TiSi39C40 (100) (Cm, #8); r2SCAN (remark: may be polar); surface energy 3.28 J/m2
ZnGeSe3 (I-42d), wavelength: 470, thickness: 500, diameter: 20, bias: 1.2, gap: HSE06, bands: semilocal; AMSET (on r2SCAN's bands); mobility of electrons in the photodiode 176.5 cm²/(V s); mobility of holes in the photodiode 22.2 cm²/(V s)
CsAlS2 (010) (C2/c, #15); r2SCAN; surface energy 0.11 J/m2
Tl4RuF6 (R-3c, #167); r2SCAN; formation energy -1.74 eV/atom
WMoTe4 (P-6m2, #187), temperature: 900, bands: hse06, carriers: electrons, doping: 19; strained cells' levels (r2SCAN, without spin-orbit coupling); electrons' deformation potential 2.1 eV
Be3TeSe2 (I-4m2, #119), temperature: 300, grain: 20; Boltzmann equation in PET-MAD, on a structure that the potential relaxed and DFT didn't; share of the lattice thermal conductivity that is tunnelling between modes at 300 K by the Boltzmann equation in a learned potential 0.18 %; share of the heat-carrying phonons' scattering that is by four-phonon collisions at 300 K by the Boltzmann equation in a learned potential 7.2 %; free path beyond which half of the heat is carried at 300 K by the Boltzmann equation in a learned potential 144.6 nm; lattice thermal conductivity along a at 300 K by the Boltzmann equation in a learned potential 55.21 W/(m K); lattice thermal conductivity along b at 300 K by the Boltzmann equation in a learned potential 55.21 W/(m K); lattice thermal conductivity along c at 300 K by the Boltzmann equation in a learned potential 32.65 W/(m K)
Zn5Te4S (152) (Imm2, #44); r2SCAN+rVV10; surface energy 0.45 J/m2
Cd2Te3I2Br2 (P21/m); Meep, on r2SCAN+D4 with the gap of HSE06; wire-grid extinction ratio at 193 nm 33.7 dB; wire-grid transmittance at 193 nm 29 %
NaTa3Ir3CuSn2Sb2 (R3m, #160); r2SCAN; formation energy -0.51 eV/atom
Na4Al3Ge3O12I sodalite; r2SCAN; shear modulus 25 GPa; Young's modulus 65 GPa
Ba2C3 (C2/m, #12); r2SCAN+rVV10; shear modulus 23.4 GPa; Young's modulus 61.5 GPa
Ga4SnTe9 (P4, #75); HSE06; calculated least direct gap 1.41 eV
Ag3TaSe4 (P-43m, #215); HSE06; calculated band gap 2.43 eV
YTcRu (Cmcm, #63); r2SCAN; spread of the superconducting gap over the Fermi surface in r2SCAN, with any correction for spin-orbit coupling 48 %; London penetration depth without defects in r2SCAN, with any correction for spin-orbit coupling 67 nm; coherence length without defects in r2SCAN, with any correction for spin-orbit coupling 90 nm; product of λ and the phonons' mean square energy in r2SCAN, with any correction for spin-orbit coupling 173 meV²; logarithmic mean energy of the phonons that couple in r2SCAN, with any correction for spin-orbit coupling 14.2 meV
Al2SiO5 (Pmmn, #59); r2SCAN; volume 9.2 Å³/atom [experimental value: Al2SiO5 (P-1): volume = 9.17 Å³/atom (298 K, diffraction)]
KBa2AlTe4 (Pnma, #62); r2SCAN+rVV10; formation energy -1.48 eV/atom